Cu2BaAs2, slab cut parallel to the (101) plane, about 8 Å thick (on the ordered crystal's own axes), with Bi for the outermost As by r²SCAN → average DOS within approximately ±0.2 eV of the Fermi level 0.475 states/eV per atom
omega-phase titanium(10-10) slab, 9.0 Å film by LDA → average nearest-neighbor distance 2.611 Å, extent of the slab's atomic coordinates along the surface normal 7.428 Å, minimum nearest-neighbour distance 2.516 Å
ordered Ge1.5Si1.5N4 in R3, #146, N_i⁰, 28-atom cell, from the pure elements by r²SCAN (remark: doubtful: it includes the strain energy of another functional's geometry) → defect formation energy 3.70 eV
copper indium selenide(11-20) slab in P3m1, #156, 4.1 Å film by PBE+D3(BJ) → ionisation energy 5.04 eV [observed: CuInSe2 (I-42d): ionisation energy 5.65 eV (single crystal, (011) face, photoelectron spectroscopy)]
Ga3InAs3Sb(010) slab in Cm, #8, 10.4 Å film by GGA-PBEsol → electron affinity (EA) 4.22 eV
MgZnSSe in P3m1, neutral Mg interstitial, 48-atom cell by GGA-PBEsol → calculated largest energy gap near the Fermi level 1.082 eV, calculated electronic gap between occupied and empty levels 0.000 eV
MgZnO2 in P-4m2, La substituting for Mg, under +2% of biaxial strain in the (001) plane, 1 in 8 by GGA-PBE → cell parameter a 3.350 Å, unit cell dimension c 4.587 Å, average nearest-neighbor distance at the 4-coordinate dopant site 2.276 Å, ΔV_atom/V_atom 4.100 %
ordered CdS0.5Se0.5 in R-3m, #166 by GGA-PBEsol → average DOS within approximately ±0.4 eV of the Fermi level 0.291 states/eV per atom
BiNbLi2O6(11-20) slab in R-3, #148, 7.9 Å film by LDA → calculated lowest direct bandgap 0.794 eV
cubic tantalum(IV) carbide by PET-OMAD-S (machine-learned potential) → atomic volume 10.9 Å³/atom [observed: volume 11.04 Å³/atom (diffraction)]
Pd3Al2(110) slab in I4/mmm, #139, 4.4 Å film by PET-OMat-S (machine-learned potential) → specific surface energy 1.21 J m⁻²
beta-MoSi2 in P6222, neutral Si vacancy, 27-atom cell by GGA-PBE → mean outward displacement of first-shell atoms from the defect site -0.047 Å, maximum displacement of a host atom from its unrelaxed position 0.185 Å